Calculated properties

Measurements on NaI (Fm-3m) find a band gap of 5.96 eV (from Wannier series limit, n=1 and 2 lines, optical exciton series). We ran HSE06@PBE on B1 NaI and found that its calculated energy gap is 4.64 eV.

We ran r²SCAN+SOC on ordered Sc0.5In0.5N in P3m1 and found that its conduction-band effective mass is 0.22 m_0.

Experimentally, unstrained GaN (P63mc) has a volume of 11.52 Å³/atom (diffraction). We ran CHGNet 0.3.0+D3(BJ) (machine-learned potential) on wurtzite GaN in P63mc (-1.5% biaxial strain in the (0001) plane) and found that its atomic volume is 11.3 Å3/atom.

We ran PET-OMat-S (machine-learned potential) on In3P2Sb in Imm2 and found that its bulk elastic modulus is 49 GPa.